First-principles data

DFT-PBEsol predicts that Mg2PbSiSb4 [I-4] (+1.6% biaxial strain in the (001) plane) (remark: without LO-TO splitting) has a highest zone-center phonon of 324 cm-1.

DFT-HSE06 predicts that magnesium platinum silicide (MgPt2Si2) [C2/m, no. 12] (remark: without LO-TO splitting) has a highest zone-center phonon of 434 cm-1.

DFT-PBEsol gives In5N4P [R3m, no. 160] (at 20 GPa) (remark: without LO-TO splitting) a highest zone-center phonon of 649 cm-1.

DFT-PBEsol predicts that CMo2 [P-3m1, no. 164] (+0.75% biaxial strain in the (10-10) plane) (remark: without LO-TO splitting) has a highest zone-center phonon of 625 cm-1.

DFT-HSE06 predicts that ordered In0.25Al0.75As0.25Sb0.75 [Cm, no. 8] (+1% biaxial strain in the (001) plane) (remark: without LO-TO splitting) has a highest zone-center phonon of 341 cm-1.

BEEF-vdW predicts that intermetallic MgCd2Sn [P4/mmm, no. 123] (on the lattice of MgAg2Sn) (remark: without LO-TO splitting) has a highest zone-center phonon of 219 cm-1.

DFT-HSE06 predicts that zinc-blende ZnO (-2.4% uniaxial strain along [110], other dimensions held) (remark: without LO-TO splitting) has a highest zone-center phonon of 410 cm-1. When ZnO (P63mc) is measured, the highest zone-centre phonon is 552 cm⁻¹ (the silent B1 mode, at 10 K, by inelastic neutron scattering, on a single crystal).

DFT-r2SCAN gives BaAu2SiO3Se [P1, no. 1] (remark: without LO-TO splitting) a highest zone-center phonon of 900 cm-1.

HSE03 gives intermetallic Ag3Zn2Al [Cmmm, no. 65] (remark: without LO-TO splitting) a highest zone-center phonon of 229 cm-1.

DFT-PBEsol gives potassium gold hydride (K2AuH5) [I4mm, no. 107] (remark: without LO-TO splitting) a highest zone-center phonon of 2027 cm-1.

DFT-r2SCAN gives TiNb5In2 [I4/mmm] (remark: without LO-TO splitting) a highest zone-center phonon of 243 cm-1.

DFT-r2SCAN gives ordered SnS0.25Se0.25Te0.5 [R3m, no. 160] (at 3 GPa) (remark: without LO-TO splitting) a highest zone-center phonon of 201 cm-1.